| Crystal | Space group | System | Method | Result | measured |
|---|---|---|---|---|---|
| AlLiSiO4 | Imma | - | r2SCAN | formation energy -2.94 eV per atom | AlLiSiO4 (eucryptite): formation enthalpy -2123.3 kJ/mol (298.15 K) |
| NaLi4H5 | R-3m | - | HSE06 | computed least direct gap 4.51 eV | - |
| IrCeSb | Pnma | - | r2SCAN | largest atomic moment 0.80 μB; magnetisation 0.00 T; size of the spin polarisation at Fermi level 0.0 %; lead of parallel spins over the best other order -6 meV per magnetic atom | - |
| SmRu2 | Fd-3m | (111) surface | RPBE | adsorption energy of whole N2 in RPBE -0.60 eV | - |
| Nb2CuPS2 | P-6m2 | - | r2SCAN | density 5.86 g/cm³; cohesive energy 5.35 eV/atom; states at Fermi level 0.17 per eV per atom | - |
| CaAg | Cmcm | - | r2SCAN | volume 26.8 Å³ per atom | volume 27.22 Å³/atom (diffraction) |
| (01-12) 3R-CuLaO2 surface | - | - | the study of adsorption in HSE06 (starting from r2SCAN's structures) | adsorption energy of CO by HSE06 -0.20 eV | - |
| Pb5Cr2V2O16 | C2 | no spin | r2SCAN+rVV10 | volume 15.2 Å³ per atom | - |
| Li-doped CuBr (10^19.25 cm⁻³) grown at 250 °C with an anion share of 0.6 | - | - | VASP (PBEsol with hybrid band edges) | log10 of the holes per cm³ 15.33; acceptor level 0.238 eV; log10 of the compensating charge per cm³ 19.56; supersaturation -0.286 eV | - |
| Ag2TeCl6 | P-31m | - | r2SCAN+rVV10 | magnetic moment 0.00 μB per atom | - |
| Li2PdCl6 | R-3 | - | HSE06+D3 | static dielectric constant 5.9 | - |
| TaO(AsO4) | Pnma | - | r2SCAN | density 5.05 g/cm³; energy above competing phases -50 meV/atom; cohesive energy 5.79 eV/atom | - |
| Rh2RaSi2 | I4/mmm | - | PBE | magnetic moment 0.00 μB per atom | - |
| BiBa3BO3 | P-421m | - | r2SCAN+rVV10 | formation energy -2.48 eV per atom | - |
| B-doped 3C-SiC (10^19 cm⁻³) grown at 1800 °C with an anion share of 0.9 | - | - | VASP (PBEsol with hybrid band edges) | log10 of the holes per cm³ 18.49; log10 of the compensating charge per cm³ 17.14; log10 of the solubility per cm³ 18.82; supersaturation 0.0956 eV | - |
| cubic CeO2 | - | - | r2SCAN+rVV10 | formation energy -3.77 eV per atom | formation enthalpy -1084 kJ/mol (298 K) |